Calculated properties

PBEsol+D3(BJ) gives AgGaSeTe (P3m1, #156) (remark: doubtful: it includes the strain energy of another functional's geometry) a heat of formation of 0.06 eV/atom.
AM05 predicts that wurtzite BP (P63mc) (remark: doubtful: it includes the strain energy of another functional's geometry) has a heat of formation of -0.42 eV/atom. Experimentally, BP (phase not stated) has a formation enthalpy of -27.6 kcal/mol (298 K, crystalline, fluorine bomb calorimetry).
rVV10 gives ZnSb2P2I2 (R3m, #160) a heat of formation of -0.10 eV/atom.
GGA-PBE predicts that the tantalum niobium sulfide TaNbS5 (I4mm, #107) has a heat of formation of -0.52 eV/atom.
GGA-PBEsol predicts that the molybdenum ruthenium platinum silicide MoRuPt4Si6 (Pm, #6) has a heat of formation of -0.69 eV/atom.
r2SCAN+rVV10 predicts that the Nb-Mn-Al compound NbMn2Al (Fm-3m, #225) (spins ferromagnetic) (remark: doubtful: it includes the strain energy of another functional's geometry) has a heat of formation of -0.20 eV/atom.
r²SCAN gives the calcium rhenium hydride Ca3ReH7 (P63/mmc, #194) (remark: doubtful: it includes the strain energy of another functional's geometry) a heat of formation of -0.56 eV/atom.
rev-vdW-DF2 gives the lead bismuth tantalum oxide Pb2BiTaO6 (Pmm2, #25) a heat of formation of -1.85 eV/atom.
GGA-PBEsol predicts that CaTi2Ga2 (P4/nmm) has a heat of formation of -0.14 eV/atom.
GGA-PBEsol gives the Au-Ni-Sn compound AuNi2Sn (Fm-3m, #225) a heat of formation of -0.15 eV/atom.
vdW-DF2 predicts that Ba2Sb (I4/mmm) has a heat of formation of -1.00 eV/atom.
GGA-PBEsol gives the Ni-Cu compound Ni2Cu (I4/mmm, #139) a heat of formation of 0.59 eV/atom.
DFT-LDA gives TiMo3S8 (Imm2) a heat of formation of -1.30 eV/atom.
GGA-PBE predicts that Pb2ZrTiO6 (lead zirconate titanate 50/50) (P4mm, #99) (remark: doubtful: it includes the strain energy of another functional's geometry) has a heat of formation of -2.38 eV/atom.
MACE-MPA-0 (machine-learned potential) gives B2AsSb (P-4m2, #115) a heat of formation of 0.24 eV/atom.
GGA-PBE predicts that WZrSTe3 (P3m1, #156) (remark: doubtful: it includes the strain energy of another functional's geometry) has a heat of formation of -0.53 eV/atom.
BLYP predicts that the Pd-Pt compound PdPt3 (Pmmm, #47) (remark: doubtful: it includes the strain energy of another functional's geometry) has a heat of formation of 0.09 eV/atom.
GGA-PBEsol predicts that Y2PICl2 (Pmmm) has a heat of formation of -1.58 eV/atom.
MACE-MPA-0 (machine-learned potential) predicts that the Ti-Cu compound TiCu (Pmma, #51) has a heat of formation of -0.07 eV/atom. In experiments on TiCu (P4/nmm), the formation enthalpy is -22.2 kJ/mol (powder, calorimetry).
MACE-MPA-0 (machine-learned potential) gives the Co-Pt-Al compound CoPtAl2 (P4/mmm, #123) a heat of formation of -0.76 eV/atom.
MACE-MPA-0 (machine-learned potential) predicts that PbSrTi2O6 (Amm2) has a heat of formation of -2.89 eV/atom.
GGA-PBEsol gives Mg4In2SbAs (P4/mmm, #123) a heat of formation of -0.15 eV/atom.
PBE+U predicts that the cesium cadmium vanadium fluoride CsCdVF6 (Imma, #74) has a heat of formation of -3.00 eV/atom.
PET-OMat-S (machine-learned potential) predicts that beta-NiZn (Pm-3m, #221) has a heat of formation of -0.24 eV/atom.